Computed values

Experiment gives GeO2 (P3121) a band gap of 6.6 eV (hexagonal, quartz type). When alpha-quartz GeO2 [P3121] is calculated with PBE0, the calculated bandgap energy is 6.08 eV.
We ran HSE03 on Cu₃AgCl₄ [P4̄3m] and found that its calculated bandgap energy is 1.93 eV.
When a LaSi₂NbO₈(100) slab [I4̄m2] (slab thickness = 10.3 Å) is calculated with HSE06@PBE, the calculated bandgap energy is 4.39 eV.
When a two-dimensional (2D) nanosheet of HfSeTe [P3m1] (2L) is calculated with LDA (VWN), the calculated bandgap energy is 0.00 eV.
We ran DFT-PBE on AlB₅P₅N [P31m] and found that its calculated bandgap energy is 0.48 eV.
We ran DFT-PBEsol on a ScVNO(112̄0) slab [R3m] (slab thickness = 9.0 Å) (remark: doubtful) and found that its calculated bandgap energy is 0.00 eV.
Experimentally, MgZnO2 (alloy, P63mc) has a band gap of 4.5 eV (film). We ran DFT-PBEsol on the (100) surface of MgZnO2 [Pmn21] (9.8 Å film) and found that its calculated bandgap energy is 2.08 eV.
When a BaCdSbF(100) slab [P4/nmm] (slab thickness = 6.8 Å) is calculated with HSE06@PBE, the calculated bandgap energy is 0.92 eV.
Measurements on GaP (P63mc) find a band gap of 2.19 eV (nanostructure, film, 10 K, photoluminescence excitation). When a wurtzite gallium phosphide(112̄0) slab (slab thickness = 11.5 Å) is calculated with optB88-vdW, the calculated bandgap energy is 1.49 eV.
Measurements on bulk Cr (bcc, Im-3m) find a band gap of 0 eV (a metal, no gap). We ran RPBE on the (001) surface of Cr [Im-3m] (10.0 Å film) (remark: doubtful) and found that its calculated bandgap energy is 0.00 eV.
As measured, VO2 (phase not stated) has a band gap of 0.6 eV (insulating phase). We ran PBE+U on rutile VO2 [P42/mnm] and found that its calculated bandgap energy is 0.00 eV.
We ran PBE0@PBE on a germanium(001) slab (slab thickness 5.7 Å, H-passivated) and found that its calculated bandgap energy is 3.45 eV.
When bulk In (I4/mmm) is measured, the band gap is 0 eV (a metal, no gap). When a bct indium(001) slab (slab thickness = 4.3 Å) is calculated with DFT-PBE, the calculated bandgap energy is 0.00 eV.
When the (110) surface of NaC [I41/acd] (7.2 Å film) is calculated with HSE06@PBE, the calculated bandgap energy is 4.56 eV.
Measurements on bulk MgHg2 (tI6 (MoSi2), I4/mmm) find a band gap of 0 eV (a metal, no gap). We ran DFT-PBEsol on the (110) surface of MgHg2 [I4/mmm] (11.1 Å film) and found that its calculated bandgap energy is 0.00 eV.
We ran DFT-r2SCAN on an ordered Sn₀.₂₅Ge₀.₇₅(112̄0) slab [P3m1] (slab thickness 4.2 Å, H-passivated) and found that its calculated bandgap energy is 2.83 eV.
We ran DFT-PBE on a HfTiGeSi₃(100) slab [C2] (slab thickness = 6.5 Å) and found that its calculated bandgap energy is 0.00 eV.
We ran DFT-HSE06 on a SnGe₂SeTe₂(112̄0) slab [P3m1] (slab thickness = 4.1 Å) and found that its calculated bandgap energy is 1.08 eV.
Measurements on bulk CuInTe2 (I-42d) find a band gap of 1.06 eV. When a chalcopyrite copper indium telluride(110) slab (slab thickness = 6.6 Å) is calculated with DFT-PBEsol, the calculated bandgap energy is 0.25 eV.
We ran HSE06+D3(BJ) on a Li₂VAlO₄(100) slab [Pmmn] (slab thickness = 10.1 Å) and found that its calculated bandgap energy is 2.99 eV.
We ran DFT-PBEsol on InGa₂Al₂N₅ [Cm] and found that its calculated bandgap energy is 1.64 eV.
We ran DFT-HSE06 on the (010) surface of SnGe3Te4 [Cm] (6.3 Å film) and found that its calculated bandgap energy is 0.65 eV.
We ran LAK on LiGd₃Ag₄ [Im3̄m] and found that its calculated bandgap energy is 0.00 eV.
When Hf₂ZrTiO₈ [Pmmm] is calculated with PBE0, the calculated bandgap energy is 4.49 eV.